Calculated properties

| Compound | Symmetry | System | experiment | Theory | Remark | Result |
|---|---|---|---|---|---|---|
| Pb4SnSe5 | #166 | ε_biax = +0.5% in the (0001) plane | - | DFT-PBEsol | - | mean atomic volume 28.1 Å³ per atom |
| In6GaAlAs8 | #6 | - | - | DFT-PBEsol | - | mean atomic volume 26.9 Å³ per atom |
| Pb2TiNbO6 | #123 | at p = 15 GPa | - | DFT-PBE | - | lattice parameter a 5.549 Å; lattice parameter c 3.946 Å; density 8.899 g/cm^3; avg. NN distance rNN 2.120 Å; shortest Pb–neighbor distance in the first coordination shell 2.775 Å; maximum first-shell bond length around lead 2.782 Å |
| Sb2TaReO8 | I-4 | - | - | DFT-PBE | - | spin polarisation near the Fermi level 4.52 %; highest spin moment of any atom 0.259 μB |
| alpha-quartz SiO2 | #154 | - | volume 12.57 Å³/atom (diffraction) | PET-OMAD-S+D3(BJ) (machine-learned potential) | - | mean atomic volume 12.3 Å³ per atom |
| YAl2N3 | #156 | - | - | DFT-PBEsol | without LO-TO splitting | highest optical phonon frequency at Γ 773 1/cm |
| B2 NiAl | - | ε_biax = +0.8% in the (111) plane | - | PET-OMat-S (machine-learned potential) | without LO-TO splitting | highest optical phonon frequency at Γ 297 1/cm |
| SnSiS2Se2 | - | two-dimensional structure, biaxial strain ε∥ = +3% | - | DFT (r2SCAN) | - | total energy per atom referenced to zero strain 21.30 meV atom⁻¹; average in-plane stress (tensile positive) 2.902 N/m |
| SnSiC2 | #156 | in the PbSiC2 lattice | - | PET-MAD-S 1.6 (machine-learned potential) | - | lowest optical-branch frequency at the BZ center (negative for an imaginary mode) 88.07 1/cm |
| trigonal Se | P3221 | -0.8% biaxial strain in the (0001) plane | - | optB88-vdW | - | total energy per atom referenced to zero strain 0.387 meV atom⁻¹; half-trace of the in-plane stress tensor (compression negative) -0.233 GPa |
| Rb2PbCuBr6 | #123 | at p = 1.5 GPa | - | DFT-PBE | - | DOS within ~0.2 eV of EF 0.286 states/eV per atom |
| W3ReSSe7 | #156 | - | - | DFT (LDA) | - | DOS within ~0.4 eV of EF 0.253 states/eV per atom |
| AgLiTa2O6 | #65 | - | - | SevenNet-0 (machine-learned potential) | without LO-TO splitting | highest optical phonon frequency at Γ 871 1/cm |
| Ruddlesden-Popper Sr2TiO4 | #139 | - | band gap 3.52 eV (powder, 295 K, diffuse reflectance) | GW (G0W0@PBE) | - | calculated band gap 3.85 eV |
| Cs2Al2SO3 | #166 | ε_biax = +1.5% in the (0001) plane | - | GLLB-SC | - | electron band mass 0.39 m_0 |
| SbI3 | - | two-dimensional structure, biaxial strain ε∥ = -1.6% | - | PET-OMat-S (machine-learned potential) | - | total energy per atom referenced to zero strain 1.594 meV atom⁻¹; average in-plane stress (tensile positive) -0.257 N/m |
| Al5P4Bi | #82 | - | - | revPBE+D3 | - | formation enthalpy -0.48 eV atom⁻¹ |
| WMoS2Se2 | #187 | -3.6% biaxial (0001) strain at constant perpendicular cell length | - | rev-vdW-DF2 | - | lowest optical-branch frequency at the BZ center (negative for an imaginary mode) 30.12 1/cm |
| Sb2SeTe2 | R3m | - | Sb2SeTe2 (R-3m): band gap 0.34 eV (296 K, optical transmission) | r²SCAN+rVV10 | - | calculated minimum vertical band gap 0.245 eV |
| WMo3O12 | Pm | +3% biaxial strain in the (001) plane | - | DFT-PBE | - | electron band mass 1.35 m_0 |
| WMo | #65 | in the NbMo lattice | - | DFT-PBE | - | DOS within ~0.2 eV of EF 0.557 states/eV per atom; average vF 7.199 10⁵ m/s |
| TaCrCN | #25 | at p = 4 GPa | - | DFT (r2SCAN) | doubtful | DOS within ~0.2 eV of EF 0.161 states/eV per atom; average vF 3.051 10⁵ m/s |
| InGaPAs | #31 | ε_biax = +1% in the (001) plane | - | DFT-PBE | - | maximum first-shell bond length around arsenic 2.680 Å; out-of-plane strain ε⊥ for the (001) orientation -0.953 % |
| Fe3Co2Ni | #123 | sheared by +3.6% between the [100] and [001] axes | - | DFT-PBEsol | - | net magnetic moment μ 2.04 μB/atom |